{"compound": "Mn5Pt4Sb4", "space_group": "P-43m", "method": "PBE", "max. atomic moment [μB]": 3.88, "magnetisation μ0M [T]": 0.61, "absolute spin polarisation at the Fermi level [%]": 74, "min(E_non-FM) − EFM [meV per magnetic atom]": -83}
{"compound": "MoRb3I3Br3", "space_group": "#161", "method": "r²SCAN+rVV10", "max. atomic moment [μB]": 2.21, "magnetisation μ0M [T]": 0.00, "min(E_non-FM) − EFM [meV per magnetic atom]": -2}
{"compound": "Mo2FeO6", "space_group": "#136", "method": "r²SCAN+U", "max. atomic moment [μB]": 3.94, "magnetisation μ0M [T]": 0.23, "min(E_non-FM) − EFM [meV per magnetic atom]": -114}
{"compound": "Sr2CuNiO4", "space_group": "P42/mcm", "method": "r²SCAN", "max. atomic moment [μB]": 0.41, "magnetisation μ0M [T]": 0.00, "absolute spin polarisation at the Fermi level [%]": 0.0, "min(E_non-FM) − EFM [meV per magnetic atom]": -17}
{"compound": "HgFeS2", "space_group": "I-42d", "method": "r²SCAN", "max. atomic moment [μB]": 3.20, "magnetisation μ0M [T]": 0.00, "absolute spin polarisation at the Fermi level [%]": 0.0, "min(E_non-FM) − EFM [meV per magnetic atom]": -101}
{"compound": "PaPd2In", "space_group": "P63/mmc", "method": "r²SCAN", "remark": "the magnetic order is undecided", "max. atomic moment [μB]": 0.38, "magnetisation μ0M [T]": 0.07, "absolute spin polarisation at the Fermi level [%]": 45, "min(E_non-FM) − EFM [meV per magnetic atom]": 3}
{"compound": "Fe2H", "space_group": "#115", "method": "r²SCAN", "max. atomic moment [μB]": 2.39, "magnetisation μ0M [T]": 2.31, "absolute spin polarisation at the Fermi level [%]": 7, "min(E_non-FM) − EFM [meV per magnetic atom]": 260}
{"compound": "RuMg", "space_group": "#123", "method": "r²SCAN", "remark": "the magnetic order is undecided", "max. atomic moment [μB]": 1.37, "magnetisation μ0M [T]": 0.00, "absolute spin polarisation at the Fermi level [%]": 0.0, "min(E_non-FM) − EFM [meV per magnetic atom]": -2.9}
{"compound": "VBrF", "space_group": "#109", "method": "r²SCAN+U", "max. atomic moment [μB]": 2.29, "magnetisation μ0M [T]": 0.00, "min(E_non-FM) − EFM [meV per magnetic atom]": -18.6}
{"compound": "KCoIO6", "space_group": "Imma", "method": "r²SCAN+U", "max. atomic moment [μB]": 0.65, "magnetisation μ0M [T]": 0.00, "min(E_non-FM) − EFM [meV per magnetic atom]": -76}
{"compound": "CoFeO4H2", "space_group": "#6", "method": "r²SCAN+U", "max. atomic moment [μB]": 3.90, "magnetisation μ0M [T]": 0.00, "min(E_non-FM) − EFM [meV per magnetic atom]": -20}
{"compound": "CoFe5P2", "space_group": "#1", "method": "r²SCAN", "max. atomic moment [μB]": 2.77, "magnetisation μ0M [T]": 1.66, "absolute spin polarisation at the Fermi level [%]": 54, "min(E_non-FM) − EFM [meV per magnetic atom]": 30}
{"compound": "Y2H3", "space_group": "#216", "method": "r²SCAN", "max. atomic moment [μB]": 0.17, "magnetisation μ0M [T]": 0.11, "absolute spin polarisation at the Fermi level [%]": 16, "min(E_non-FM) − EFM [meV per magnetic atom]": 33.5}
{"compound": "IrCo5Ta2", "space_group": "#123", "method": "r²SCAN", "max. atomic moment [μB]": 1.39, "magnetisation μ0M [T]": 0.43, "absolute spin polarisation at the Fermi level [%]": 79, "min(E_non-FM) − EFM [meV per magnetic atom]": 11}
{"compound": "Be2Ir3Gd", "space_group": "#191", "method": "r²SCAN", "max. atomic moment [μB]": 7.08, "magnetisation μ0M [T]": 0.94, "absolute spin polarisation at the Fermi level [%]": 22, "min(E_non-FM) − EFM [meV per magnetic atom]": 10}
{"compound": "GdB9", "space_group": "#123", "method": "r²SCAN", "max. atomic moment [μB]": 6.96, "magnetisation μ0M [T]": 0.77, "absolute spin polarisation at the Fermi level [%]": 27, "min(E_non-FM) − EFM [meV per magnetic atom]": 0.0}
{"compound": "thortveitite-type Mn2As2O7", "method": "r²SCAN+U", "max. atomic moment [μB]": 4.24, "magnetisation μ0M [T]": 0.00, "min(E_non-FM) − EFM [meV per magnetic atom]": -4}
{"compound": "GaMnAs2", "space_group": "#122", "method": "r²SCAN", "max. atomic moment [μB]": 3.89, "magnetisation μ0M [T]": 0.50, "absolute spin polarisation at the Fermi level [%]": 100, "min(E_non-FM) − EFM [meV per magnetic atom]": 71}
{"compound": "RuBiBr", "space_group": "#176", "method": "PBE", "max. atomic moment [μB]": 0.31, "magnetisation μ0M [T]": 0.05, "absolute spin polarisation at the Fermi level [%]": 9, "min(E_non-FM) − EFM [meV per magnetic atom]": 1}
{"compound": "LiMn6Bi6", "space_group": "P-62m", "method": "PBE", "max. atomic moment [μB]": 3.63, "magnetisation μ0M [T]": 0.87, "absolute spin polarisation at the Fermi level [%]": 2, "min(E_non-FM) − EFM [meV per magnetic atom]": 76}
{"compound": "MgMn3Sn2", "space_group": "P4mm", "method": "r²SCAN", "max. atomic moment [μB]": 4.24, "magnetisation μ0M [T]": 0.00, "absolute spin polarisation at the Fermi level [%]": 0.0, "min(E_non-FM) − EFM [meV per magnetic atom]": -31}
{"compound": "Cr5Lu7O18", "space_group": "#11", "method": "r²SCAN+U", "remark": "the magnetic order is undecided", "max. atomic moment [μB]": 2.39, "magnetisation μ0M [T]": 0.00, "min(E_non-FM) − EFM [meV per magnetic atom]": -13}
{"compound": "beta-quartz-type FePO4", "method": "r²SCAN", "max. atomic moment [μB]": 3.76, "magnetisation μ0M [T]": 0.00, "min(E_non-FM) − EFM [meV per magnetic atom]": -36, "measured": "FePO4 (Pnma): ordered moment 4.15 μB (for Fe, at 2 K, by neutron diffraction, on a powder)"}
{"compound": "K3CoO2(O2)", "space_group": "Pmma", "method": "HSE06", "max. atomic moment [μB]": 2.32, "magnetisation μ0M [T]": 0.14}
{"compound": "MnO4Se", "space_group": "#12", "method": "r²SCAN+rVV10", "max. atomic moment [μB]": 2.18, "magnetisation μ0M [T]": 0.00, "min(E_non-FM) − EFM [meV per magnetic atom]": -188.4, "measured": "MnO4Se (CuSO4 type, Pnma): ordered moment 5 μB (for Mn, neutron diffraction)"}
{"compound": "Fe4BaO7", "space_group": "#1", "method": "r²SCAN+U", "max. atomic moment [μB]": 3.85, "magnetisation μ0M [T]": 0.00, "min(E_non-FM) − EFM [meV per magnetic atom]": -212.9}
{"compound": "OsCs2O4", "space_group": "#189", "method": "r²SCAN", "max. atomic moment [μB]": 0.62, "magnetisation μ0M [T]": 0.00, "min(E_non-FM) − EFM [meV per magnetic atom]": -189}
{"compound": "Mn2KRbAs2", "space_group": "#99", "method": "r²SCAN", "max. atomic moment [μB]": 4.10, "magnetisation μ0M [T]": 0.00, "min(E_non-FM) − EFM [meV per magnetic atom]": -353.6}
{"compound": "ReMoCl7", "space_group": "#1", "method": "r²SCAN+U", "max. atomic moment [μB]": 1.99, "magnetisation μ0M [T]": 0.00}
{"compound": "Fe4Co8GaGe3", "space_group": "Pm-3m", "method": "r²SCAN", "max. atomic moment [μB]": 3.07, "magnetisation μ0M [T]": 1.45, "absolute spin polarisation at the Fermi level [%]": 100, "min(E_non-FM) − EFM [meV per magnetic atom]": 175}
{"compound": "TiPdBaS3", "space_group": "#63", "method": "r²SCAN", "remark": "the magnetic order is undecided", "max. atomic moment [μB]": 0.15, "magnetisation μ0M [T]": 0.01, "absolute spin polarisation at the Fermi level [%]": 48, "min(E_non-FM) − EFM [meV per magnetic atom]": 5}
{"compound": "MnPbK2S4", "space_group": "#23", "method": "r²SCAN", "max. atomic moment [μB]": 3.25, "magnetisation μ0M [T]": 0.17, "min(E_non-FM) − EFM [meV per magnetic atom]": 2}